aluminum tantalate (AlTaO4) [C2/m, no. 12] was studied in hybrid DFT (HSE06), where its computed band gap equals 5.75 eV.

Within DFT (r2SCAN), β-silver metavanadate [Cm, no. 8] is found to have an E_hull (compound itself excluded from the hull) of -11 meV atom⁻¹.

lutetium oxybromide (LuOBr) [R-3m, no. 166] was studied in r2SCAN+D4, where its atomic volume equals 19.9 Å3/atom. In experiments on LuOBr (P4/nmm), the volume is 19.73 Å³/atom (293 K, diffraction).

Within G0W0@HSE06, MnV3O6 [P1] (start: HSE06) is found to have a G₀W₀(HSE06) fundamental gap of 1.81 eV, a minimum spin-conserving direct band gap (HSE06+G0W0) of 1.89 eV, an exchange splitting of the conduction band minimum from G0W0 on top of HSE06 of 0.44 eV and a VBM exchange splitting ΔE_ex (G₀W₀/HSE06) of 0.98 eV.

Tb2MgS4 [Pbam] was studied in DFT (r2SCAN), where its ρ equals 5.19 g/cm^3 and its E_hull (compound itself excluded from the hull) equals 47 meV atom⁻¹. Measurements on Tb2MgS4 (MnY2S4 type) find a density of 5.15 g/cm³ (X-ray).

Within DFT (r2SCAN), Ca2Cd3GeP2 [P63/mmc] is found to have an atomic volume of 23.2 Å3/atom.

lanthanum calcium oxyborate (Ca4LaO(BO3)3) [Cm, no. 8] was studied in DFT (PBE), where its ρ equals 3.43 g/cm^3, its E_hull (compound itself excluded from the hull) equals -15 meV atom⁻¹ and its cohesive energy E_c equals 6.42 eV per atom.

Within DFT (r2SCAN), TiTaAlC [P-3m1, no. 164] is found to have a bulk elastic modulus of 176 GPa.

Within DFT (r2SCAN), O'3-sodium nickel oxide is found to have an O p character of the valence band edge of 60 %.

MnTa3S6 [P6322, no. 182] was studied in r2SCAN+rVV10, where its total magnetic moment per atom equals 0.43 μB/atom.

Ag3ReO5 [R-3, no. 148] was studied in DFT (r2SCAN), where its atomic volume equals 16.8 Å3/atom.

Within DFT (r2SCAN), Sr2HfReO6 [P-62c, no. 190] is found to have a ΔH_f of -2.97 eV per atom.

Within DFT (r2SCAN), Fe6Zn2C [P4/mmm] is found to have an atomic volume of 11.5 Å3/atom.

Within derived from VASP (r2SCAN) and from the RPA on formation and cohesion (on r2SCAN's orbitals), strontium azide (Sr(N3)2) [Fddd, no. 70] is found to have a formation energy difference (RPA − DFT) of 0.21 eV per atom.

Within DFT (r2SCAN), FeCoP [Pnma] is found to have an atomic volume of 10.8 Å3/atom.

LaBiCu2Se4 [P3m1, no. 156] was studied in DFT (r2SCAN), where its computed band gap equals 0.40 eV.

Within DFT (r2SCAN), trirutile-type lithium hexafluoromolybdate(IV) is found to have a total magnetic moment per atom of 0.22 μB/atom.

Within DFT (r2SCAN), Mn2CrVTe4 [C2/c, no. 15] is found to have a ρ of 6.27 g/cm^3, a cohesive energy E_c of 3.47 eV per atom and a Fermi-level density of states of 0.13 per eV per atom.

Within r2SCAN+rVV10, Tl4CuTe3 [I4/mcm] is found to have a ρ of 9.16 g/cm^3, an E_hull (compound itself excluded from the hull) of 196 meV atom⁻¹, a cohesive energy E_c of 2.73 eV per atom and a Fermi-level density of states of 0.65 per eV per atom.

Within an optimally tuned hybrid with spin-orbit coupling, CsRbHgCl4 [Ama2] is found to have a computed band gap of 6.35 eV.

MgAl2GeO6 [R3, no. 146] was studied in hybrid DFT (HSE06), where its computed band gap equals 6.41 eV.

silver orthovanadate (Ag3VO4) [P1, no. 1] was studied in DFT (r2SCAN), where its ΔH_f equals -1.21 eV per atom.

Within r2SCAN+rVV10, Tl5Nb2S4Cl9 [Immm, no. 71] is found to have a ΔH_f of -1.26 eV per atom.

Al3BO6 [P-1] was studied in DFT (r2SCAN), where its bulk elastic modulus equals 219 GPa.

K2MnSiO5 [P21] was studied in r2SCAN+U, where its ρ equals 3.26 g/cm^3.

Within HSEsol, Zr3Te2S2Cl4 [P2, no. 3] is found to have a ΔH_f of -1.64 eV per atom.

RbNaSe3 [Cmc21, no. 36] (ISPIN = 1) was studied in r2SCAN+rVV10, where its bulk elastic modulus equals 21 GPa.

Rb2C14(CO3) [P-6, no. 174] was studied in r2SCAN+rVV10, where its total magnetic moment per atom equals 0.00 μB/atom.

Within DFT (r2SCAN), Ca2MgP2 [Pnma, no. 62] (gap: HSE06, wavelength: 589, thickness: 500) is found to have a computed Kane energy at the minimum direct band gap of 0.00 eV.

Within hybrid DFT (HSE06), molybdenum ditelluride (MoTe2) [R-3m, no. 166] is found to have a computed band gap of 1.26 eV. Measurements on MoTe2 (P63/mmc) find a band gap of 1.0 eV (indirect, bulk).

BaSi2S5 [Fd-3m, no. 227] (temperature: 300) was studied in self-consistent phonons (a learned potential corrected by r2SCAN, on DFT's structure as the potential relaxed it when warm), where its lowest static phonon frequency in the supercell at 300 K (SCPH, r2SCAN-corrected potential) equals -6 1/cm, its lowest cell-doubling ω_static (SCPH, 300 K, r2SCAN-corrected MLP) equals -6 1/cm, its static ω(Γ) of the lowest optical branch at T = 300 K (SCPH, ML potential corrected to r2SCAN) equals 6 1/cm, its σ^A (300 K, SCPH, r²SCAN-corrected MLIP, incl. zero-point motion) equals 0.22, its mean atomic volume at 300 K by SCPH with an r²SCAN-corrected machine-learned force field equals 25.71 Å3/atom and its vibrational free energy at 300 K from SCPH with an r2SCAN-corrected potential equals -0.3 meV atom⁻¹.

Mg2SiS4 [I-42m, no. 121] was studied in hybrid DFT (HSE06), where its atomic volume equals 23.6 Å3/atom.